Simulation summary

When La18InSn4VO36 in P3, No. 143 is calculated with DFT (r2SCAN), the net magnetization is 0.0 μB per atom.

We ran hybrid DFT (HSE06) on BaAu2O4 in Cmmm, No. 65 and found that its cell volume per atom is 18 Å^3/atom. As measured, BaAu2O4 (I41/a) has a volume of 15.14 Å³/atom (diffraction).

We ran r²SCAN+rVV10 on ZnTiN2 in P2_1, No. 4 and found that its modulus of rigidity is 59 GPa and its modulus of elasticity in tension is 159 GPa.

When Be2GaGeSiN5 in C222, No. 21 is calculated with DFT (r2SCAN), the modulus of rigidity is 154 GPa and the modulus of elasticity in tension is 374 GPa.

We ran DFT (r2SCAN) on the (11-1) facet of Li2GdSiN3 in C2/m, No. 12 and found that its ionization energy is 2.2 eV.

When Pt3ZnGa2Si2 in R-3m, No. 166 is calculated with a learned potential, on a structure that the potential relaxed and DFT didn't, the volume of the MLFF-optimized structure without DFT optimization is 15.86 Å^3/atom, the formation energy from a machine-learning potential on its own relaxed structure without DFT relaxation is -0.528 eV atom⁻¹ and the MLP-predicted formation energy with respect to competing phases for a structure relaxed by the MLP only, without DFT is 64 meV atom⁻¹.

We ran DFT (r2SCAN) on Ac2NiPdIn in Pmc21 and found that its B0 is 62 GPa.

We ran DFT-PBEsol on the (332) facet of Zr4NiGe in I422, No. 97 (non-spin-polarized) and found that its workfunction is 3.9 eV.